According to MEAM (force field), Mn₃Co₅ (space group Pmm2, orthorhombic) ((001) in-plane biaxial strain of +1.5%) has a volume of 11.5 Å³/atom.

At the r2SCAN+SOC level, Nb₃Pd₄Si₄ (space group Immm, orthorhombic) shows a volume of 15.3 Å³/atom.

According to LDA, C₈H₂₆Al₂N₄ (space group P-1, triclinic) (at 6 GPa) has a hole mass (harmonic mean over directions) of 2.721 m_e.

At the PET-OMat-S (machine-learned potential) level, In₂Au₂Sn₃ (space group I4/mmm, tetragonal) shows a lowest optical phonon at the zone centre (negative if imaginary) of 19.06 cm⁻¹.

At the PBEsol level, TiWMoCo₅ (space group Amm2, orthorhombic) (remark: without LO-TO splitting) shows a highest zone-center phonon of 283 cm-1.

In experiments on Si (P63/mmc), the band gap is 1.2 eV (4-layer polytype, optical transmission). At the GW (G0W0 from PBE) level, 2H-elemental silicon shows a calculated band gap of 1.00 eV.

At the r2SCAN+D3(BJ) level, Zr3Se2 (space group I4/mmm) (at 3 GPa) shows a volume of 20.6 Å³/atom.

At the r2SCAN level, MnPd₁₁ (space group Immm, orthorhombic) (FM state) shows a density of states within about 0.4 eV of the Fermi level of 1.123 states/eV per atom, a spin polarisation near the Fermi level of -20.08 % and a largest spin moment on one atom of 4.121 μB.

According to r2SCAN, BaPbAsCl (space group Pmm2, orthorhombic) has a density of states within about 0.2 eV of the Fermi level of 0.196 states/eV per atom.

According to r2SCAN, Ca₄ZnO₅ (space group I4, tetragonal) ((001) in-plane biaxial strain of +1%) has a calculated band gap of 3.68 eV.

At the HSE06 level, UPtSn (space group F-43m) shows a density of states within about 0.2 eV of the Fermi level of 1.268 states/eV per atom, a spin polarisation near the Fermi level of 74.73 % and a largest spin moment on one atom of 2.139 μB.

According to LDA, FePtNi2 (space group P4/mmm) has a density of states within about 0.2 eV of the Fermi level of 0.932 states/eV per atom, a spin polarisation near the Fermi level of -54.70 %, a largest spin moment on one atom of 2.833 μB, a magnetocrystalline anisotropy (positive for an easy axis) of -0.231 meV/atom, a magnetocrystalline anisotropy per volume (positive for an easy axis) of -3.101 MJ/m³ and an orbital moment of the most magnetic element of 0.105 μB.

At the HSE06 level, GdInS₂ (space group R-3m, rhombohedral) (remark: doubtful: it includes the strain energy of another functional's geometry) shows a formation energy of -1.49 eV/atom.

According to r2SCAN+D3(BJ), HfZrTiSe6 (space group Cm) has a volume of 24.2 Å³/atom.

At the PBEsol level, FeZn₇ (space group Fm-3m, cubic) shows a volume of 13.3 Å³/atom.

At the PET-OMat-S (machine-learned potential) level, Cd₃BeS₂Te₂ (space group Pm, monoclinic) ((001) in-plane biaxial strain of -0.75%) shows an energy relative to the unstrained cell of 0.813 meV/atom and a mean in-plane stress, positive in tension of -0.638 GPa.

According to PBEsol, Cs₂KYBr₆ (space group P4/mmm, tetragonal) (P4/mmm ordered phase, 67% dissimilar pairs) has a volume of 39.4 Å³/atom.

At the LDA level, ordered Cd₀.₆₂₅Hg₀.₃₇₅S (space group P3m1, trigonal) (P3m1 ordered phase, 12% dissimilar pairs) shows an energy relative to the P3m1 order with 25% unlike pairs of -0.666 meV/atom.

According to r2SCAN, PbO (space group Amm2) (remark: doubtful) has a lattice constant c of 8.328 Å.

At the PBEsol level, RhIn₃ (space group P4₂/mnm, tetragonal) (at 8 GPa) shows a density of states within about 0.4 eV of the Fermi level of 0.252 states/eV per atom.

At the vdW-DF2 level, tetracobalt nitride (Co₄N) (space group Pm-3m, cubic) (at 16 GPa) shows a magnetic moment of 1.22 μB/atom.

According to PBEsol, MgHf₄N₅ (space group Immm, orthorhombic) (with the lattice vectors of MgTi₄N₅) has a bulk modulus of 511 GPa.

At the SevenNet-l3i5 (machine-learned potential) level, Lu₂Pt₃Pd₃ (space group Pmmm, orthorhombic) shows a formation energy of -1.02 eV/atom.

At the MACE-MPA-0 (machine-learned potential) level, Rb₂Ge₂Se₅ (space group P2₁/c, monoclinic) shows a bulk modulus of 9 GPa.